DFT results

crystal  symmetry  case  expt.  method  remark  result
YPdBC  #129  neutral Pd antisite on the Y site (Pd<sub>Y</sub>), 32 atoms per supercell, pure elements as reference  -  DFT-LDA  doubtful: it includes the strain energy of another functional's geometry  E<sub>f</sub> 5.08 eV
In<sub>4</sub>NP<sub>3</sub>  #25  neutral P antisite on the In site (P<sub>In</sub>) (next to 1 N), 32 atoms per supercell, pure elements as reference  -  OFR2  doubtful: it includes the strain energy of another functional's geometry  E<sub>f</sub> 1.68 eV
ZrCo2P2  I4/mmm  (100) surface, 3.7 Å film  -  DFT-LDA  -  net magnetization 0.00 μ_B/atom
Fe-Pd-Cu compound FePd<sub>6</sub>Cu<sub>2</sub>  #69  -  -  DFT (PBEsol)  -  electronic density of states near the Fermi level (within about 0.4 eV) 0.818 states/eV per atom; spin polarisation in the vicinity of the Fermi level -24.86 %; highest spin moment of any atom 3.248 Bohr magnetons
Sr-Au-Zn-Al compound Sr<sub>2</sub>AuZn<sub>4</sub>Al<sub>3</sub>  #115  -  -  WC  -  electronic density of states near the Fermi level (within about 0.4 eV) 0.431 states/eV per atom
hafnium chromium boride (Hf<sub>2</sub>CrB<sub>6</sub>)  #162  substitutional Zr on the Hf site (Zr<sub>Hf</sub>), 1 of 6 replaced  -  PBEsol+DMFT  -  maximum long-time d-shell magnetic moment in the paramagnetic phase 1.465 Bohr magnetons; max. instantaneous d moment 2.387 Bohr magnetons
Mg-Sc-Pd-Au compound Mg<sub>3</sub>Sc<sub>3</sub>Pd<sub>2</sub>Au  #189  -  -  PET-OMat-S (machine-learned potential)  -  lowest zone-centre optic mode frequency (negative when imaginary) 77.65 cm⁻¹
Rh-Co compound Rh<sub>8</sub>Co  #139  (001) facet, 3.7 Å thick layer  -  HISS  not the ground state  electronic density of states near the Fermi level (within about 0.2 eV) 0.370 states/eV per atom; spin polarisation in the vicinity of the Fermi level -47.57 %; highest spin moment of any atom 2.195 Bohr magnetons
InGa<sub>4</sub>P<sub>4</sub>As  #8  substitutional Si on the Ga site (Si<sub>Ga</sub>) (site 3 of 4), 1 of 12 replaced  -  SOGGA11  doubtful: it includes the strain energy of another functional's geometry  ΔE<sub>sub</sub> 1.08 eV
Co-Pt-Ni compound Co<sub>2</sub>PtNi<sub>6</sub>  #12  -  -  HSE06 hybrid DFT  -  electronic density of states near the Fermi level (within about 0.4 eV) 0.315 states/eV per atom; spin polarisation in the vicinity of the Fermi level -33.20 %; highest spin moment of any atom 2.143 Bohr magnetons
potassium sodium oxide (KNaO)  #65  -  -  evGW@r2SCAN  -  calculated band gap E<sub>g</sub> 2.73 eV
Zr-Ti-Zn compound ZrTi<sub>3</sub>Zn<sub>8</sub>  #156  neutral Ti vacancy (V<sub>Ti</sub>) (next to 1 Ti, 12 Zn and 3 Zr), 36 atoms per supercell, pure elements as reference  -  DFT (PBEsol)  -  E<sub>f</sub> 2.01 eV
Co-Ni-Zn compound CoNi<sub>2</sub>Zn  #166  (11-20) facet, 7.5 Å thick layer  -  DFT (PBEsol)  -  average nearest-neighbor distance ⟨d<sub>NN</sub>⟩ 2.384 Å; z<sub>max</sub> − z<sub>min</sub> of the slab's atomic positions 6.698 Å; shortest interatomic distance d<sub>min</sub> 2.304 Å
Rh3In4  R-3m  -  -  DFT (PBEsol)  -  E<sub>f</sub> -0.40 eV/atom
gold tin antimonide (AuSn<sub>3</sub>Sb)  #14  -  -  DFT (PBEsol)  -  length of lattice vector a 10.04 Å; b-axis lattice constant 4.470 Å; length of lattice vector c 12.20 Å; calculated density 8.399 g/cc; average nearest-neighbor distance ⟨d<sub>NN</sub>⟩ 2.781 Å; interaxial angle β in the conventional cell 103.0 °
KTlCdSnTe4  I222  (010) surface, 12.6 Å film  -  DFT (PBEsol)  -  IP 5.48 eV
SrCO<sub>3</sub>  #11  -  -  r2SCAN meta-GGA  -  harmonic average of the effective mass of holes over crystal directions 2.022 m_e
Hf-V-Au compound HfVAu<sub>4</sub>  #123  (110) facet, 9.8 Å thick layer  -  HSE06 hybrid DFT  -  calculated band gap E<sub>g</sub> 0.00 eV
Mn-Pd-Ni-Ga compound MnPdNiGa  #119  -  -  r2SCAN+rVV10  -  E<sub>f</sub> -0.47 eV/atom
Co8Al  I4/mmm  -  -  PET-OMat-S (machine-learned potential)  -  E<sub>f</sub> -0.09 eV/atom
Pt-Ag compound PtAg  #59  (010) facet, 7.1 Å thick layer  -  r2SCAN meta-GGA  -  electronic density of states near the Fermi level (within about 0.2 eV) 0.559 states/eV per atom
La2Ni3Zn5  P-4m2  neutral Ni vacancy (4-fold site), 30-atom cell, from the pure elements  -  HSE06 hybrid DFT  doubtful: it includes the strain energy of another functional's geometry  E<sub>f</sub> 0.64 eV
Ba-Zn-Cd compound Ba<sub>5</sub>Zn<sub>4</sub>Cd<sub>2</sub>  #38  -  -  r2SCAN meta-GGA  -  calculated density 5.423 g/cc; average nearest-neighbor distance ⟨d<sub>NN</sub>⟩ 3.139 Å; length of lattice vector a 11.33 Å; b-axis lattice constant 5.984 Å; length of lattice vector c 10.59 Å; Zn–neighbour distance averaged over the 3 closest atoms 2.662 Å
Ga4GeSb2Te  I-42m  (100) surface, 9.0 Å film  -  HSE06 hybrid DFT  -  average nearest-neighbor distance ⟨d<sub>NN</sub>⟩ 2.510 Å; z<sub>max</sub> − z<sub>min</sub> of the slab's atomic positions 7.043 Å; shortest interatomic distance d<sub>min</sub> 2.401 Å
SnHg3Se4  I-42m  Cu substituting for Sn, 1 in 4  -  DFT (PBEsol)  -  ΔE<sub>sub</sub> -0.41 eV
La<sub>5</sub>P<sub>4</sub>S  #139  -  -  r2SCAN-L  -  electronic density of states near the Fermi level (within about 0.2 eV) 0.229 states/eV per atom
Pt-Cu compound PtCu<sub>3</sub>  #194  -  PtCu3 (Pm-3m): formation enthalpy = -0.1119 eV/atom (powder, direct synthesis calorimetry)  DFT-LDA  doubtful: it includes the strain energy of another functional's geometry  E<sub>f</sub> -0.10 eV/atom
Nb-Mo compound Nb<sub>8</sub>Mo  #139  (110) facet, 13.8 Å thick layer  -  r2SCAN meta-GGA  -  average nearest-neighbor distance ⟨d<sub>NN</sub>⟩ 2.780 Å; z<sub>max</sub> − z<sub>min</sub> of the slab's atomic positions 11.47 Å; shortest interatomic distance d<sub>min</sub> 2.710 Å
Cd<sub>2</sub>ZnSeTe<sub>2</sub>  #119  -  -  Stillinger-Weber (force field)  without LO-TO splitting  top zone-centre optical mode 266 cm⁻¹
Ru-Ga compound RuGa<sub>2</sub>  #70  (001) facet, 8.7 Å thick layer  -  r2SCAN meta-GGA  -  average nearest-neighbor distance ⟨d<sub>NN</sub>⟩ 2.551 Å; z<sub>max</sub> − z<sub>min</sub> of the slab's atomic positions 6.689 Å; shortest interatomic distance d<sub>min</sub> 2.493 Å
CaNiCN(100) slab  #129  5.1 Å thick layer  -  HSE06 hybrid DFT  -  calculated band gap E<sub>g</sub> 0.00 eV
cadmium arsenide (CdAs<sub>2</sub>)  #98  substitutional Mo on the Cd site (Mo<sub>Cd</sub>), 1 of 16 replaced  -  r2SCAN meta-GGA  -  calculated electronic gap between occupied and empty levels 0.049 eV